Pd4CuIn5 (P3m1), +2% biaxial strain in the (0001) plane | r2SCAN | cell volume per atom: 19.0 Å^3/atom
SnZnSe2, sheet, +3.6% biaxial strain in its plane | HSE06@PBE | calculated bandgap energy: 1.45 eV
Ge4SeTe3 (Cm) | HSE06 | cell volume per atom: 26.4 Å^3/atom
Zn6GaAl (Cmmm), P4/mmm order | r2SCAN | DOS near EF (about ±0.4 eV): 0.272 states/eV per atom
YCu intermetallic (Cmcm) | AM05 | DOS near EF (about ±0.2 eV): 0.860 states/eV per atom | average electron speed at the Fermi level: 3.118 10⁵ m/s
Mo4Ag (I4/m) | r2SCAN | single-crystal elastic constant C33: 341.6 GPa | single-crystal elastic constant C44: 72.04 GPa | ν (Hill average): 0.372 | longitudinal sound velocity vl (polycrystalline): 5.483 km s⁻¹ | polycrystalline shear wave velocity: 2.477 km s⁻¹ | Debye temperature derived from elastic moduli: 330.1 K
cubic AlN (F-43m), at 3 GPa | LDA | me*: 0.37 m_0
strontium titanium oxide (SrTiO3) (I4/m), -1% (001) biaxial strain | PET-OMAD-S (machine-learned potential) | cell volume per atom: 13.8 Å^3/atom [experiment: unstrained SrTiO3 (Pm-3m): volume = 11.91 Å³/atom (diffraction)]
magnesium tin cadmium selenide (Mg2SnCdSe4) (C2/m), -1.5% (010) biaxial strain | HSE06 | calculated bandgap energy: 0.85 eV
Cs2SiCl5Br (I4mm) | PBEsol | harmonic mean of the directional hole effective masses: 1.434 m_0 | G_VRH: 6.39 GPa | E_Hill: 16.23 GPa | single-crystal elastic constant C11: 22.26 GPa | single-crystal elastic constant C12: 5.95 GPa
Nb2Ir2GaBi intermetallic (I-42d), fixed Nb2Co2GaBi cell | HSE06 | calculated bandgap energy: 1.05 eV
Zn3Se2Te (I-4m2), +3% uniaxial strain parallel to [100] | Stillinger-Weber (force field) | strain energy Es: 6.328 meV atom⁻¹ | uniaxial stress (+ tensile, − compressive): 2.634 GPa
Ag2In2STe3 (C2), at 1.5 GPa | TASK | calculated minimum direct energy gap: 1.240 eV
Ag2CoAl3 (P4/mmm) | PBEsol | DOS near EF (about ±0.2 eV): 0.332 states/eV per atom | spin polarization P close to the Fermi level: -22.07 % | G_VRH: 51.60 GPa | E_Hill: 136.5 GPa | single-crystal elastic constant C11: 200.8 GPa | single-crystal elastic constant C12: 91.44 GPa
ScGe2BiTe5 (P3m1), -1% (0001) biaxial strain | rev-vdW-DF2 | cell volume per atom: 29.4 Å^3/atom
C2HgN2O2 (Cmce) | HSE06+D3(BJ) | calculated minimum direct energy gap: 5.035 eV [experiment: optical gap = 4.4 eV (optical measurement)]
Mg3CdHf4Au6 intermetallic (Pm) | r2SCAN (remark: doubtful: the average over energy may be far from the value at the Fermi level itself, and can even change the other way) | DOS near EF (about ±0.4 eV): 0.578 states/eV per atom
HfZrVS6 (Cm), spins ferromagnetic | BEEF-vdW (remark: doubtful: it includes the strain energy of another functional's geometry) | enthalpy of formation: -1.32 eV/atom
iron aluminum oxide (Fe9Al3O2) (P-3m1) | HSE06 | calculated bandgap energy: 0.00 eV
C22H8S6 (P-1) | r²SCAN+rVV10 (remark: doubtful) | me*: 8.24 m_0
niobium tungsten cobalt silicide (Nb3WCo2Si4) (C2) | optB86b-vdW | enthalpy of formation: -0.57 eV/atom
SiGe5 (P2_1/m) | r2SCAN | harmonic mean of the directional hole effective masses: 0.092 m_0
silver gallium aluminum selenide (AgGa4AlSe8) (P-42m), fixed AgIn4AlSe8 cell | r2SCAN | average nearest-neighbor distance: 2.468 Å | ⟨dNN⟩ (Ga site, 4-fold coordination): 2.505 Å
HfZrPd12In2 intermetallic (I4/mmm) | MACE-MPA-0 (machine-learned potential) | cell volume per atom: 16.5 Å^3/atom